{"formula": "C16F8I2", "sg": "#14", "case": "P = 4 GPa", "xc": "DD-r²SCANH", "calculated smallest direct gap [eV]": 3.499}
{"formula": "SiGe4", "sg": "#166", "case": "P = 1.5 GPa", "xc": "evGW0@r²SCAN", "calculated smallest direct gap [eV]": 1.160, "expt.": "Si0.2Ge0.8 (hexagonal (lonsdaleite, 2H) random alloy, P63/mmc): band gap 0.57 eV (nanostructure, 4 K, photoluminescence)"}
{"formula": "Rb3ReO4", "sg": "#44", "xc": "GGA-PBEsol", "calculated smallest direct gap [eV]": 1.785}
{"formula": "NaLiTa2S4", "sg": "#164", "xc": "r²SCAN", "calculated smallest direct gap [eV]": 1.693}
{"formula": "C2H14F4O5SeZr", "sg": "#2", "xc": "HSE06+D3(BJ)", "calculated smallest direct gap [eV]": 6.445}
{"formula": "tetragonal WO3", "sg": "#130", "case": "+3.6% uniaxial deformation along [100]", "xc": "HSE", "calculated smallest direct gap [eV]": 1.598, "expt.": "unstrained WO3 (P21/c): smallest direct gap 3.5 eV (direct optical gap, photoelectrochemical)"}
{"formula": "Ca2HfO4", "sg": "#139", "case": "P = 15 GPa", "xc": "revPBE0", "calculated smallest direct gap [eV]": 6.253}
{"formula": "Ga2B2N3P", "sg": "#160", "xc": "HSE", "calculated smallest direct gap [eV]": 1.826}
{"formula": "C4H9NO4Te", "sg": "Pc", "xc": "RS-DDH", "calculated smallest direct gap [eV]": 6.030}
{"formula": "Sn4PbZnSe6", "sg": "C2/m", "xc": "HSE", "calculated smallest direct gap [eV]": 0.834, "median photon energy of the optical transitions [eV]": 2.642}
{"formula": "α-SnO", "sg": "#129", "case": "+1.2% uniaxial deformation along [110]", "xc": "HSE06+D3(BJ)", "remark": "doubtful: the gap is so narrow that the bands may be crossed or inverted", "calculated smallest direct gap [eV]": 2.384, "expt.": "unstrained SnO (P4/nmm): smallest direct gap 2.27 eV"}
{"formula": "perfluoronaphthalene (C10F8)", "xc": "PBEsol+D3(BJ)", "calculated smallest direct gap [eV]": 2.984}
{"formula": "Cu2ScIn5P4S4", "sg": "#121", "xc": "HSE", "calculated smallest direct gap [eV]": 1.525}
{"formula": "RaAgSF", "sg": "#129", "case": "-1.5% uniaxial deformation along [001]", "xc": "HSEsol", "calculated smallest direct gap [eV]": 2.166}
{"formula": "wurtzite InP", "sg": "#186", "case": "[0001]–[1-100] shear strain: +2.25%", "xc": "RS-DDH", "calculated smallest direct gap [eV]": 1.182, "expt.": "InP (P63mc): band gap 1.42 eV (nanostructure, 300 K, photoluminescence)"}
{"formula": "ZrSeTe", "sg": "#24", "case": "-0.5% uniaxial deformation along [010]", "xc": "M06-2X", "calculated smallest direct gap [eV]": 4.169, "median photon energy of the optical transitions [eV]": 6.874}
{"formula": "C5H4P2O3Se2", "sg": "#2", "case": "P = 2 GPa", "xc": "DD-RSH-CAM", "calculated smallest direct gap [eV]": 3.209}
{"formula": "Sn3Zn3Se4Te2", "sg": "#156", "xc": "M08-SO", "remark": "doubtful", "calculated smallest direct gap [eV]": 2.041}
{"formula": "C4H2N2O4", "sg": "P21/c", "case": "at 1.5 GPa", "xc": "rVV10", "calculated smallest direct gap [eV]": 2.038}
{"formula": "ZrPt2Se6", "sg": "C2/m", "xc": "PBE0", "calculated smallest direct gap [eV]": 1.792}
{"formula": "Sc3SbIn2F14", "sg": "Imm2", "case": "at 5 GPa", "xc": "LDA", "calculated smallest direct gap [eV]": 3.735}
{"formula": "BaTiO3", "sg": "Pm-3m", "case": "at 12 GPa", "xc": "HSEsol", "calculated smallest direct gap [eV]": 3.249, "expt.": "BaTiO3 (Pm-3m) at ambient pressure: band gap 3.41 eV (thermal gap from high-temperature equilibrium conductivity (above 600 C), conductivity minimum vs PO2)"}
{"formula": "Ru2As3P", "sg": "Pm", "case": "+2.4% biaxial strain in the (001) plane, other dimensions held", "xc": "HSE", "calculated smallest direct gap [eV]": 1.415, "ΔE vs. the undeformed cell [meV atom⁻¹]": 24.30, "direction-averaged in-plane stress σip (positive for tension) [GPa]": 9.839}
{"formula": "Bi4Sb2S9", "sg": "#8", "xc": "HSE06+D3(BJ)", "calculated smallest direct gap [eV]": 1.075}